Simulation summary

formula, symmetry, system, method, remark, result, lab value
Be2 Br6 Cs1 K1, "Cm, no. 8", +0.75% (100) biaxial strain, DFT-r2SCAN, -, theoretical direct band gap 5.212 eV, -
Ce1 Rb1 S2, "R-3m, no. 166", -, DFT-PBEsol, -, atomic volume 28.5 Å³ per atom, "volume 29.77 Å³/atom (293 K, diffraction)"
WVPd4, P4/mmm, -, DFT-PBEsol, without LO-TO splitting, highest-frequency Γ mode without LO–TO splitting 284 cm^-1, -
Li2 Na2 S1 Se1, "P4mm, no. 99", -, DFT-r2SCAN, doubtful, hole effective mass m_h* harmonically averaged over directions 0.745 m0, -
Al2 As5 Ga4 P1, "Pmm2, no. 25", -, PET-MAD-S 1.6 (machine-learned potential), -, G_VRH 41.43 GPa; isotropic Young's modulus in the Voigt–Reuss–Hill (VRH) scheme 103.4 GPa; highest Gamma-point phonon wavenumber of the calculated cell 399.4 cm^-1; ν_H 0.247; H_V (empirical estimate) 6.256 GPa; polycrystalline P-wave velocity 5.204 km/s, -
Cu2 O1 S1, "Fmmm, no. 69", -, DFT-HSE06, doubtful: it relaxed to a cell whose proportions differ from the given one's by over 8%, "near-Fermi-level density of states (DOS, window half-width ≈ 0.4 eV) 0.194 states/eV per atom; highest Gamma-point phonon wavenumber of the calculated cell 575.9 cm^-1; ΔH_mix relative to CuO (P42/mmc) and CuS (P42/mmc) 74.94 meV atom⁻¹", -
GaAl4BP6, Cm, -, DFT-PBEsol, -, hole effective mass m_h* harmonically averaged over directions 0.378 m0; G_VRH 50.83 GPa; isotropic Young's modulus in the Voigt–Reuss–Hill (VRH) scheme 128.9 GPa; ν_H 0.268; H_V (empirical estimate) 7.675 GPa, -
Ag1 Co2 Ru1, "P3m1, no. 156", -, OFR2, -, ΔE_f 0.31 eV/atom, -